Within GGA-PBEsol, BaGaGe (P-6m2) is found to have a basal-plane ρλ of 15.26 10⁻¹⁶ Ω m² and a ρλ along the c-axis of 44.58 10⁻¹⁶ Ω m². PbF2 (Fm-3m) was studied in HSE06 hybrid DFT, where its computed bandgap equals 5.74 eV. As measured, it has a band gap of 5.84 eV (298 K, reflectance). Within LAK, LiFeF6 (R-3) is found to have a largest on-site spin moment of 2.570 μ_B. AlScYZn (F-43m, #216) was studied in HSE06 hybrid DFT, where its lowest optical phonon frequency at Γ (imaginary shown as negative) equals 143.5 cm-1. Al<sub>3</sub>Rh<sub>2</sub>Ta (P4mm, #99) was studied in rSCAN, where its computed bandgap equals 0.00 eV. Within r2SCAN meta-GGA, HKSn (Ama2, #40) is found to have a hole effective mass (harmonic mean over directions) of 0.486 m_e. Within r2SCAN meta-GGA, stannite BeCu<sub>2</sub>S<sub>4</sub>Sn is found to have a lattice parameter a of 5.231 Å, a length of lattice vector c of 10.71 Å, a calculated density of 4.342 g/cm3 and a mean NN distance of 2.212 Å. GeHf<sub>2</sub>N (P6<sub>3</sub>/mmc, #194) was studied in r²SCAN+rVV10, where its E<sub>form</sub> equals -1.29 eV per atom. BrTeTl<sub>3</sub> (C2/m, #12) ((100) in-plane biaxial strain of +3%, no out-of-plane cell relaxation) was studied in HSE06 hybrid DFT (remark: without LO-TO splitting), where its highest optical phonon frequency at Γ equals 93 cm-1. Al<sub>4</sub>AsP<sub>3</sub> (Amm2, #38) was studied in TASK, where its computed bandgap equals 2.21 eV. Pd<sub>2</sub>SbTi (P4/mmm, #123) was studied in r2SCAN meta-GGA, where its calculated density equals 9.535 g/cm3, its mean NN distance equals 2.844 Å, its lattice parameter a equals 4.021 Å, its length of lattice vector c equals 4.119 Å and its ⟨d⟩ from the Pd site to its 12 NNs equals 2.867 Å. Within DFT-LDA, F<sub>6</sub>HfTa (Fm-3m, #225) (remark: doubtful: a missing or small moment may come from starting with too little spin, or none) is found to have an electronic DOS in a window of about ±0.2 eV centered on the Fermi energy of 0.893 states/eV per atom. AsBr2ISr3 (P4/mmm, No. 123) was studied in DFT-LDA, where its Debye temperature from elastic wave velocities equals 223.2 K. Within PET-OMat-S (machine-learned potential), CLiSc (F-43m, #216) (+1% [111] uniaxial strain) is found to have a V/N of 12.6 Å³/atom. Within GGA-PBEsol, In<sub>3</sub>Ir<sub>2</sub>Ta<sub>3</sub> (P-62m, #189) is found to have a bulk modulus B<sub>0</sub> of 188 GPa. Within HSE12, 4H-SZn (P6<sub>3</sub>mc, #186) (-2% [11-20] uniaxial strain) is found to have a computed bandgap of 3.74 eV. When unstrained SZn (4H, P63mc) is measured, the band gap is 3.85 eV.